Simulation summary

DFT-PBEsol predicts that RuFe in Cm (-1% biaxial strain in the (001) plane) (remark: doubtful) has a longest Fe bond length in the first coordination shell of 2.647 Å and a strain along the (001) plane normal of 0.878 %. Tersoff (force field) gives Ge5Si3 in P3m1, no. 156 (-2.4% strain applied along the [11-20] axis) an atomic volume of 21 Å^3/atom. PBE+U predicts that Na2Cr2MnO7 in P-421m has a ΔH_f of -1.9 eV per atom. PBE+U predicts that Ba6Cr5O15 in R32, no. 155 has an atomic volume of 15 Å^3/atom. SevenNet-l3i5 (machine-learned potential) predicts that Cs4NbPtF12 in P-3m1 has a polycrystalline shear modulus in the Voigt-Reuss-Hill approximation of 4.11 GPa, a Young's modulus E in the Hill approximation of 10.93 GPa, an elastic modulus C11 of 28.03 GPa, an elastic modulus C12 of 11.55 GPa, an elastic modulus C13 of 6.94 GPa and an elastic modulus C33 of 8.72 GPa. In experiments on unstrained MgO (Fm-3m), the bulk modulus is 160.3 GPa (ground-state structure, not zinc-blende). DFT (LDA) predicts that wurtzite magnesium oxide in P63mc, no. 186 (in the ZnO lattice) has a bulk modulus K of 136 GPa. DFT (r2SCAN) predicts that ZrVC2 in R-3m (-3.6% uniaxial strain along [11-20], other dimensions held) has an electronic density of states near the Fermi level (within about 0.2 eV) of 0.413 states/eV per atom and a mean carrier speed at the Fermi energy of 4.311 10⁵ m/s. DFT (LDA) predicts that hcp iron (external pressure of 6 GPa) has an electronic density of states near the Fermi level (within about 0.2 eV) of 1.126 states/eV per atom and a mean carrier speed at the Fermi energy of 3.882 10⁵ m/s. optB88-vdW predicts that Mo4SSe7 in P3m1, no. 156 has a calculated energy gap of 0.6 eV. Measurements on Rb2Se (Fm-3m) find a volume of 42.97 Å³/atom (diffraction). DFT (r2SCAN) gives cubic rubidium selenide an atomic volume of 44 Å^3/atom. r2SCAN+rVV10 gives In3GaTe2Se2 in P3m1, no. 156 (-1.5% strain applied along the [1-100] axis) (remark: without LO-TO splitting) a maximum zone-center phonon frequency (no LO-TO splitting) of 253 cm^-1. PET-OMat-S (machine-learned potential) predicts that Mo3PdPt2Si3 in P3m1, no. 156 (remark: without LO-TO splitting) has a maximum zone-center phonon frequency (no LO-TO splitting) of 342 cm^-1. PET-MAD-S 1.6 (machine-learned potential) predicts that HfSeTe in Cm, no. 8 (ordering with Cm symmetry, 54% of pairs unlike) (remark: doubtful: it includes the strain energy of another functional's geometry) has an energy relative to the P3m1 ordering of 3.602 meV/atom. DFT-PBEsol gives HfZr2Ti2N5 in R3m, no. 160 ((0001) plane strained biaxially by +1.5%) a calculated energy gap of 0.0 eV. When AuCu3 (Pm-3m) is measured, the volume is 13.08 Å³/atom (diffraction). DFT-PBEsol gives L12 AuCu3 an atomic volume of 13 Å^3/atom. DFT-PBE predicts that YSi2TaO8 in I-4m2, no. 119 (-1% strain applied along the [100] axis) has a unit-cell edge length c of 6.003 Å, a ρ_calc of 5.603 g/cc, a mean distance to the closest neighbouring atom of 1.727 Å, a shortest Ta–neighbor distance in the first coordination shell of 2.090 Å, a longest Ta bond length in the first coordination shell of 2.194 Å and an avg. transverse strain ε_T of 0.164 %. DFT (LDA) gives CdBe5Se6 in P3m1, no. 156 (remark: doubtful: it includes the strain energy of another functional's geometry) a ΔH_f of -0.7 eV per atom. PET-OMat-S (machine-learned potential) gives defect chalcopyrite CdAl2Te4 in I-4, no. 82 ((001) plane strained biaxially by -1.5%) an atomic volume of 33 Å^3/atom. rSCAN gives MnFe3 in P4/mmm, no. 123 (remark: doubtful: it includes the strain energy of another functional's geometry) a structural energy difference relative to the Cmmm form of -455.4 meV/atom. Measurements on HfC (Fm-3m) find a Poisson's ratio of 0.18 (298 K) and a Debye temperature of 461 K (NaCl type, 298 K, diffraction, X-ray Debye-Waller factors). revPBE predicts that rock-salt HfC in Fm-3m has a Poisson's ratio ν_H in the Hill approximation of 0.194, a v_L (polycrystal) of 6.231 km s⁻¹, a v_t (polycrystal) of 3.839 km s⁻¹ and a Θ_D (elastic) of 539.5 K. HSE06@PBE gives Y3Au3Sb4 in I-43d, no. 220 ((001) plane strained biaxially by +1.2%) a calculated energy gap of 0.9 eV. PBEsol+D3(BJ) predicts that cubic CsO4Cl in F-43m, no. 216 (remark: without LO-TO splitting) has a maximum zone-center phonon frequency (no LO-TO splitting) of 1037 cm^-1. DFT-PBE predicts that TiSiO4 (titanium orthosilicate) in P2, no. 3 ((001) plane strained biaxially by +1.2%) has an a of 5.998 Å, a b lattice parameter of 5.475 Å, a unit-cell edge length c of 9.323 Å, a ρ_calc of 2.277 g/cc, a mean distance to the closest neighbouring atom of 1.684 Å and a shortest Ti–neighbor distance in the first coordination shell of 1.811 Å. DFT-PBE predicts that VMo2Si6 in Fmmm, no. 69 ((100) plane strained biaxially by +3%) has an electronic density of states near the Fermi level (within about 0.2 eV) of 0.363 states/eV per atom, an E_strain of 33.74 meV/atom and a mean in-plane stress σ_∥ (positive = tensile) of 12.62 GPa. PET-MAD-S 1.6 (machine-learned potential) predicts that ZrNb4C2N3 in R-3m, no. 166 has a polycrystalline shear modulus in the Voigt-Reuss-Hill approximation of 122.8 GPa, a Young's modulus E in the Hill approximation of 317.0 GPa, an elastic modulus C11 of 408.9 GPa, an elastic modulus C12 of 156.9 GPa, an elastic modulus C13 of 187.9 GPa and an elastic modulus C33 of 386.3 GPa. DFT-PBE gives NaGaO2 (sodium gallate) in P63/mmc, no. 194 a calculated energy gap of 1.1 eV. DFT-PBE gives Hf5MnBi2 in I4/mcm a largest single-site spin moment (m_max) of 0.000 μB. PBE+D3(BJ) predicts that InGa3S4 in P3m1, no. 156 (+1.5% strain applied along the [1-100] axis) has an E_strain of 1.308 meV/atom and a uniaxial stress (+ tensile, − compressive) of 1.319 GPa. PBE+U gives MgMnAlO4 in Imma, no. 74 a ΔH_f of -2.8 eV per atom. hybrid DFT (HSE06) predicts that a sheet of Sc2SSeTe has a calculated E_g^dir of 2.288 eV. DFT-PBEsol predicts that Ge2Bi2SeSTe3 in Cm, no. 8 has an a of 13.15 Å, a b lattice parameter of 5.925 Å, a unit-cell edge length c of 9.367 Å, a ρ_calc of 6.736 g/cc, a mean distance to the closest neighbouring atom of 2.727 Å and a conventional unit cell angle β of 134.5 °. SevenNet-l3i5 (machine-learned potential) gives Cd3SeTe2 in P63mc, no. 186 an atomic volume of 34 Å^3/atom.